TbN (space group Fm-3m) by WC (remark: doubtful) => D(E) averaged from about 0.2 eV below to about 0.2 eV above EF 0.819 states/eV per atom, spin polarization near EF -82.08 %
Sn5SiGe6 (space group P3m1), -3% biaxial strain in the (11-20) plane by GGA-PBEsol => average in-plane stress (σxx + σyy)/2 (tensile > 0) -3.477 GPa
Ga4SrCsH4 (space group P2/m, No. 10) by PET-OMat-S (machine-learned potential) => lowest optical phonon frequency at Γ (imaginary shown as negative) 43.52 cm⁻¹
BiLiSe2 (space group R-3m, No. 166) by PET-MAD-S 1.6 (machine-learned potential) => volume per atom 24.3 Å^3/atom
Sn7Si (space group P3m1), -1.5% biaxial strain in the (0001) plane by LDA => volume per atom 30.4 Å^3/atom
InAgK2F6 (space group Fm-3m, No. 225) by PET-OMat-S+D3(BJ) (machine-learned potential) => Voigt–Reuss–Hill shear modulus 8.95 GPa, Young's modulus E in the Hill approximation 25.23 GPa, elastic stiffness c11 79.34 GPa, elastic stiffness c12 29.67 GPa, elastic stiffness c44 3.77 GPa, Poisson's ratio (Hill) 0.409
MnFePt6 (space group Fm-3m) by GGA-PBEsol => E_f -0.24 eV/atom
GaIn2ScO6 (space group R3, No. 146), -2.4% biaxial strain in the (0001) plane by GGA-PBE => energy relative to the unstrained structure 14.79 meV per atom, average in-plane stress (σxx + σyy)/2 (tensile > 0) -8.337 GPa
cubic BZO by MS2 => volume per atom 14.8 Å^3/atom [experiment: volume 14.73 Å³/atom (diffraction)]
V2Mn2MgO8 (space group Amm2, No. 38) by PBE+U => net spin moment 0.00 μ_B/atom
Sr2ZrRuO6 (space group I4/m), at 1.5 GPa by r²SCAN => D(E) averaged from about 0.2 eV below to about 0.2 eV above EF 0.263 states/eV per atom, spin polarization near EF -100 %, maximum local spin moment 1.490 Bohr magnetons
lanthanum aluminum oxide (space group I4/mcm, No. 140), +3% shear strain between [110] and [001] by GGA-PBEsol (remark: doubtful) => orientationally averaged effective hole mass (harmonic average) 0.999 m_0
Ba2LaNbO6 (space group C2/m) by GGA-PBE (remark: without LO-TO splitting) => highest optical phonon frequency at Γ 732 cm⁻¹
ZrMo3S8 (space group Pmm2), +2.4% biaxial strain in the (010) plane by PBE+D3(BJ) => energy relative to the unstrained structure 14.66 meV per atom, average in-plane stress (σxx + σyy)/2 (tensile > 0) 5.376 GPa
Cd2SiO4 (space group I-42d) by r²SCAN => volume per atom 13.8 Å^3/atom
Sn2SSe3 (space group P-6m2, No. 187) by PBE+D3(BJ) (remark: doubtful: it relaxed to a cell whose proportions differ from the given one's by over 8%) => D(E) averaged from about 0.4 eV below to about 0.4 eV above EF 0.436 states/eV per atom
fluorite-type PtAl2 (space group Fm-3m) by GGA-PBE => ρ 7.843 g/cm^3, mean distance to the closest neighbouring atom 2.578 Å, a-axis lattice constant 5.953 Å, Pt-site bond length averaged over the 8 nearest neighbours 2.578 Å [experiment: density 7.963 g/cm³ (X-ray), a = 5.922 Å (cubic)]
HfSnO2S (space group P4/mmm, No. 123) by SevenNet-0 (machine-learned potential) => Voigt–Reuss–Hill shear modulus 58.55 GPa, Young's modulus E in the Hill approximation 152.6 GPa, elastic stiffness c11 327.4 GPa, elastic stiffness c12 107.1 GPa, elastic stiffness c13 41.48 GPa, elastic stiffness c33 190.9 GPa
SnSi5C6 (space group Cm), +1.2% biaxial strain in the (001) plane by GFN1-xTB (tight binding) => theoretical minimum vertical band gap 1.865 eV
lithium digermanate (space group Ccc2, No. 37) by GGA-PBE (remark: doubtful) => orientationally averaged effective hole mass (harmonic average) 3.211 m_0
VEuSe4 (space group I41/amd, No. 141) by GGA-PBEsol => maximum local spin moment 6.349 Bohr magnetons
stannic oxide (space group Pna21, No. 33) by GGA-PBE => ρ 3.914 g/cm^3, mean distance to the closest neighbouring atom 1.967 Å, Sn-site bond length averaged over the 4 nearest neighbours 1.973 Å [experiment: SnO2 (tetragonal, hexagonal or orthorhombic): density 6.95 g/cm³]
MoTi4N5 (space group R-3m, No. 166), -3% uniaxial strain along [0001] by PET-OMAD-S (machine-learned potential) => energy relative to the unstrained structure 6.284 meV per atom, σ_uniaxial (tensile > 0) -7.068 GPa
AlGa2InAs4 (space group Cm, No. 8), +1.5% uniaxial strain along [001] by GGA-PBE => effective mass of electrons 0.04 m_0